First-principles data

hexagonal Ba3FeN3 (space group P63/m) was studied in r2SCAN+rVV10, where its average volume per atom equals 22.0 Å³/atom. Within r2SCAN+rVV10, Cs3Li2SnAs3 (space group P-62m) is found to have an average volume per atom of 32.9 Å³/atom. Within r²SCAN, tetragonal Ca3BN3 (space group P4/mmm) is found to have an average volume per atom of 14.6 Å³/atom. Experimentally, it has a volume of 14.78 Å³/atom (diffraction). BaSm2NiO5 (space group Immm) was studied in r2SCAN+U, where its average volume per atom equals 14.4 Å³/atom. In experiments on BaSm2NiO5 (Immm), the volume is 14.36 Å³/atom (diffraction). monoclinic yttrium oxyorthogermanate (space group C2/c) was studied in r²SCAN, where its average volume per atom equals 14.1 Å³/atom. In the lab, it shows a volume of 14.09 Å³/atom (300 K, diffraction). Within r²SCAN, rhombohedral Na3Cu3O2Te (space group R-3m) is found to have an average volume per atom of 17.6 Å³/atom. Within r2SCAN+rVV10, BiSI (space group Pnma) is found to have an average volume per atom of 34.0 Å³/atom. When it is measured, the volume is 29.62 Å³/atom (diffraction). Within r²SCAN, tetragonal lanthanum fluoride selenide is found to have an average volume per atom of 20.6 Å³/atom. monoclinic Ge2Cl3F (space group Cm) was studied in r2SCAN+rVV10, where its average volume per atom equals 25.7 Å³/atom. Within r²SCAN, orthorhombic indium oxyfluoride (space group Fddd) is found to have an average volume per atom of 12.6 Å³/atom. Experiment gives it a volume of 12.48 Å³/atom (diffraction). Within r²SCAN, hexagonal LiCu4Be (space group P-6m2) is found to have an average volume per atom of 12.9 Å³/atom. Within r²SCAN, orthorhombic NdTiO2N (space group P212121) is found to have an average volume per atom of 12.1 Å³/atom. Within r²SCAN, monoclinic tin tungstate (space group C2/c) is found to have an average volume per atom of 14.9 Å³/atom. Experimentally, SnWO4 (Pnna) has a volume of 13.65 Å³/atom (diffraction). Within r2SCAN+rVV10, rhombohedral Ba4N2ClF (space group R-3m) is found to have an average volume per atom of 24.8 Å³/atom. orthorhombic Ba2BiSb2 (space group Immm) was studied in GGA-PBEsol, where its average volume per atom equals 35.5 Å³/atom. Experiment gives Ba2BiSb2 (Immm) a volume of 36.55 Å³/atom (293 K, diffraction). Within r2SCAN+D4, NbOBr2 (space group Imm2) is found to have an average volume per atom of 24.7 Å³/atom. rhombohedral AlSiTe3 (space group R-3) was studied in r²SCAN, where its average volume per atom equals 30.4 Å³/atom. Within GGA-PBEsol, trigonal NbPb4Se2 (space group P3m1) is found to have an average volume per atom of 26.4 Å³/atom. YBi2O4Cl (space group P4/mmm) was studied in r²SCAN, where its average volume per atom equals 16.7 Å³/atom. Experimentally, it has a volume of 16.46 Å³/atom (diffraction). orthorhombic Cs2Se3S2 (space group Cmc21) was studied in r2SCAN+rVV10, where its average volume per atom equals 31.7 Å³/atom. hexagonal Ta2Co3Si (space group P63/mmc) was studied in r2SCAN+rVV10, where its average volume per atom equals 12.4 Å³/atom. Rb2CaTiO4 (space group I-4) was studied in r²SCAN, where its average volume per atom equals 19.3 Å³/atom. AgCd2TaF6 (space group P-31m) was studied in r2SCAN+rVV10, where its average volume per atom equals 15.4 Å³/atom. Within r²SCAN, GeB2O5 (space group Pna21) is found to have an average volume per atom of 12.5 Å³/atom. Within r2SCAN+rVV10, rhombohedral K3AuPo2 (space group R-3c) is found to have an average volume per atom of 42.5 Å³/atom. Within r2SCAN+rVV10, monoclinic WTeO5 (space group Cc) is found to have an average volume per atom of 13.7 Å³/atom. Li4HgP2 (space group Immm) was studied in r2SCAN+rVV10, where its average volume per atom equals 21.1 Å³/atom. Within r²SCAN, orthorhombic Ca2TiO4 (space group Pnma) is found to have an average volume per atom of 14.8 Å³/atom. monoclinic BaZn2Cl6 (space group P2) was studied in r2SCAN+rVV10, where its average volume per atom equals 27.1 Å³/atom. TlNbOBr4 (space group C2) was studied in vdW-DF-cx, where its average volume per atom equals 26.9 Å³/atom. Within r²SCAN, orthorhombic MnZnGaGe2 (space group Cmme) is found to have an average volume per atom of 17.2 Å³/atom. Within r²SCAN, ScBH (space group R-3m) is found to have an average volume per atom of 9.4 Å³/atom.